Computed values

With r2SCAN meta-GGA, we obtain for Ni2TiZr2Si3 (#36) an E_f of -0.90 eV per atom. Calculations on Ga6InP4Sb3 (#8) (+0.5% uniaxial strain parallel to [010]) with r2SCANh yield a threshold energy for strong absorption (10 per micrometer) of 2.340 eV, a reflectance at 589 nm of 34.75 %, an optical constant n at 589 nm of 3.849, an imaginary refractive index (589 nm) of 0.290, an optical constant n at 193 nm of 1.414 and an imaginary refractive index (193 nm) of 2.863. Calculations on Mn2Ge (#194) (treated as non-magnetic) with DFT-LDA (remark: doubtful: it includes the strain energy of another functional's geometry) yield an energy difference ΔE with respect to the ferromagnetically initialised state of 265.6 meV per Mn atom. With r2SCAN+D3(BJ), we obtain for indium monotelluride-II (-2% uniaxial strain parallel to [110]) a mean atomic volume of 29.1 Å³/atom. As measured, unstrained InTe (Fm-3m) has a volume of 29.22 Å³/atom (diffraction). Calculations on CoVSi (#62) (+2% (010) biaxial strain) with MACE-MPA-0 (machine-learned potential) yield an energy relative to the unstrained structure of 5.583 meV/atom and an average in-plane stress (tensile positive) of 3.370 GPa. Calculations on CoAlSe3 (#36) with r2SCAN meta-GGA yield an E_f of -0.55 eV per atom. Calculations on Sc4Sn3Ge (Pmm2) with AM05 yield a computed VBM–CBM gap of 0.00 eV. Calculations on boron nitride (#42) with N12-SX yield a computed VBM–CBM gap of 4.76 eV. As measured, BN (hexagonal, P63/mmc) has a band gap of 6.0 eV (direct). With v2-sregTM, we obtain for ULa6O12 (#148) a direction-averaged hole mass mh (harmonic mean) of 3.344 mₑ. Calculations on Ni9Pt2Co (#164) (-0.5% (0001) biaxial strain) with GGA-PBEsol yield a perpendicular strain ε⊥ along the (0001) normal of 0.335 %. Calculations on TiCu2Zn (P4/mmm) with GGA-PBEsol (remark: without LO-TO splitting) yield a top zone-centre optical mode of 258 cm⁻¹. Calculations on NiFe3 (#65) with DFT-LDA yield an electronic DOS in a window of about ±0.2 eV centered on the Fermi energy of 1.127 states/eV per atom, a Fermi velocity averaged over the Fermi surface of 2.811 10⁵ m/s, a spin polarization around the Fermi energy of -4.54 % and a largest atomic spin magnetic moment of 2.348 Bohr magnetons.